We ran MACE-MPA-0 (machine-learned potential) on Mn2FeNi (Pmm2, orthorhombic) (at 6 GPa) and found that its average volume per atom is 10.6 Å³/atom. When La2CuZnSi2 (Amm2, orthorhombic) is calculated with DFT-r2SCAN, the average volume per atom is 22.1 Å³/atom. We ran DFT-r2SCAN on GeSi3C3Sn (Pm, monoclinic) and found that its near-Fermi-level density of states (DOS, window half-width ≈ 0.2 eV) is 0.050 states/eV per atom. We ran MACE-MPA-0 (machine-learned potential) on Ti3Se (R-3c) (remark: without LO-TO splitting) and found that its highest phonon wavenumber at q = 0 (without LO–TO splitting) is 329 cm⁻¹. When KLu2NbO6 (C2/m) is calculated with DFT-r2SCAN, the formation energy from the elements is -3.27 eV per atom. When NbAuAg (Cmme) is calculated with HISS, the near-Fermi-level density of states (DOS, window half-width ≈ 0.2 eV) is 0.248 states/eV per atom. When Mg6GeO8 (Fm-3m) is calculated with DFT-r2SCAN, the softest optical mode frequency at q = 0 (negative if unstable) is 212.5 cm⁻¹, the directionally averaged lattice thermal conductivity κL at 300 K is 15.84 W/(m·K) and the mean phonon thermal conductivity κph at 300 K, excluding phonon-isotope scattering is 16.31 W/(m·K). We ran DFT-PBEsol on ZnCdSSe (Cm) (-1% biaxial strain in the (001) plane) and found that its calculated Eg is 1.01 eV. Experimentally, Cd0.5Zn0.5S0.5Se0.5 (wurtzite, P63mc) has a band gap of 2.45 eV (film, 300 K, optical transmission). We ran r²SCAN+rVV10 on Pb5S2Se2Te (R3m, rhombohedral) (-1% uniaxial strain along [0001]) and found that its average volume per atom is 28.7 Å³/atom. When Cd2Si2PSbAs2 (C2, monoclinic) (+1% uniaxial strain along [010]) is calculated with PET-MAD-S 1.6 (machine-learned potential), the average volume per atom is 24.7 Å³/atom. When ThTeF2 (Pmmn, orthorhombic) (-2.4% uniaxial strain along [001]) is calculated with Hartree-Fock, the average volume per atom is 20.4 Å³/atom. We ran DFT-r2SCAN on V3InO6 (R3, rhombohedral) and found that its near-Fermi-level density of states (DOS, window half-width ≈ 0.2 eV) is 0.293 states/eV per atom, its spin polarization near the Fermi level is 100 % and its max. atomic spin moment ms is 1.687 μB. When In2Al2P3As (P-4m2, tetragonal) is calculated with PBEsol+D3(BJ), the average volume per atom is 22.8 Å³/atom. We ran DFT-r2SCAN on InGa3P2Sb2 (C2, monoclinic) and found that its hole effective mass mh* harmonically averaged over directions is 0.132 m₀, its highest Γ-point phonon frequency of the simulation cell is 349.5 cm⁻¹ and its ΔE_mix vs. I-42d In2PSb and I-42d Ga2PSb is 11.73 meV atom⁻¹. When ZrTaFeAl3 (R3m, rhombohedral) is calculated with EAM (force field) (remark: doubtful: it relaxed to a cell whose proportions differ from the given one's by over 8%), the bulk modulus B is 136 GPa. When Ag3CuNi2Sn2 (Amm2, orthorhombic) is calculated with SevenNet-0 (machine-learned potential) (remark: without LO-TO splitting), the highest phonon wavenumber at q = 0 (without LO–TO splitting) is 205 cm⁻¹.